DFT results

At the DFT (PBE) level, a sheet of WO2 shows an ionization potential (IP) of 6.35 eV.

At the PET-OMat-S (machine-learned potential) level, NbZrO4 [P-4m2] shows a lowest optical-branch frequency at the BZ center (negative for an imaginary mode) of 111.7 cm^-1.

At the DFT (PBE) level, ferroelectric LiTaO3 [R3c] shows a heat of formation of -2.73 eV/atom. Experimentally, LiTaO3 (R3c) has a formation enthalpy of -1416 kJ/mol, or -2.935 eV/atom (rhombohedral, powder, 298 K, oxide melt solution calorimetry with thermochemical cycle).

At the DFT-LDA level, face-centered cubic lead shows a K0 of 48 GPa. Experimentally, it has a bulk modulus of 45.8 GPa (293 K, typical value).

At the DFT (PBEsol) level, Sn2GeSiO8 [Cmmm] (-3% uniaxial strain along [010], other dimensions held) shows an electron effective mass of 0.24 m₀.

According to optB88-vdW, HfMnPb2Si2 [C2/m] has a magnetic moment per atom of 0.55 μ_B/atom.

At the PBE+D3(BJ) level, GaAlNAs [Pmm2] (-3% uniaxial strain along [001], other dimensions held) shows an electronic DOS in a window of about ±0.2 eV centered on the Fermi energy of 0.130 states/eV per atom, a total energy per atom referenced to zero strain of 6.054 meV per atom and a σ (uniaxial, tension positive) of -4.217 GPa.

At the rigid-ion Morse (force field) level, GeSi3O8 [C2/m] shows an average volume per atom of 8.6 Å^3/atom.

According to DFT (PBEsol), V2TiTaO8 [Cm] has a maximum local spin moment of 1.006 Bohr magnetons.

According to DFT (PBEsol), titanium dioxide [P3221] (+2.4% biaxial strain in the (11-20) plane) has an average volume per atom of 20.0 Å^3/atom. Experiment gives unstrained TiO2 (P42/mnm) a volume of 10.41 Å³/atom (diffraction).

At the AM05 level, W5Ta3 [Pmmm] shows a heat of formation of -0.08 eV/atom.

At the PBE+U level, CuV3O7 [R-3] shows a magnetic moment per atom of 0.18 μ_B/atom.

At the PBE+D3(BJ) level, MoHfS4 [Pm] (-2% biaxial strain in the (001) plane) shows a calculated band-gap energy of 0.00 eV.

According to DFT (PBE), Zr3Si3N8 [Imm2] (on the lattice of Ge3Si3N8) has a lowest optical-branch frequency at the BZ center (negative for an imaginary mode) of 55.28 cm^-1.

According to PET-OMat-S (machine-learned potential), GaInAs2 [Aem2] (-1% uniaxial strain along [001]) has an average volume per atom of 26.5 Å^3/atom.

At the DFT (PBEsol) level, aluminum tantalate [C2/c] shows a lattice constant a of 6.330 Å, a b-axis lattice constant of 10.01 Å, a cell parameter along the c axis of 4.721 Å, a density ρ of 7.971 g cm⁻³, a mean nearest-neighbour distance of 1.858 Å and a lattice angle β of the conventional cell of 130.8 deg. In the lab, AlTaO4 (alumotantite, Pbcn) shows a density of 7.47 g/cm³.

At the MACE-MPA-0 (machine-learned potential) level, NbTa3S10 [Pmm2] shows an average volume per atom of 24.9 Å^3/atom.

According to r2SCAN meta-GGA, TaBiBa2O6 [P4/mmm] has an average volume per atom of 15.8 Å^3/atom.

At the DFT (PBEsol) level, Sn3GeSi8 [Cm] (-2% uniaxial strain along [010]) shows a longest Sn–X distance (X = first-shell neighbor) of 2.615 Å and an average lateral strain of 0.394 %.

At the PW91 level, TaAs [P63/mmc] shows an electronic DOS in a window of about ±0.2 eV centered on the Fermi energy of 0.300 states/eV per atom and a Fermi-surface average of vF of 3.769 10⁵ m/s.

At the DFT-LDA level, WMo [Cmmm] (+4.5% biaxial strain in the (010) plane) shows an average volume per atom of 16.1 Å^3/atom.

According to DFT (PBEsol), Cr2Tl [I4/mmm] (-3% biaxial strain in the (001) plane) has a calculated band-gap energy of 0.00 eV.

According to LAK, FeMnCr2 [P4/mmm] (remark: doubtful: it includes the strain energy of another functional's geometry) has a heat of formation of 0.75 eV/atom.

According to DFT (PBE), V4TiSi3 [I4/mcm] (+3% biaxial strain in the (001) plane) has a calculated band-gap energy of 0.00 eV.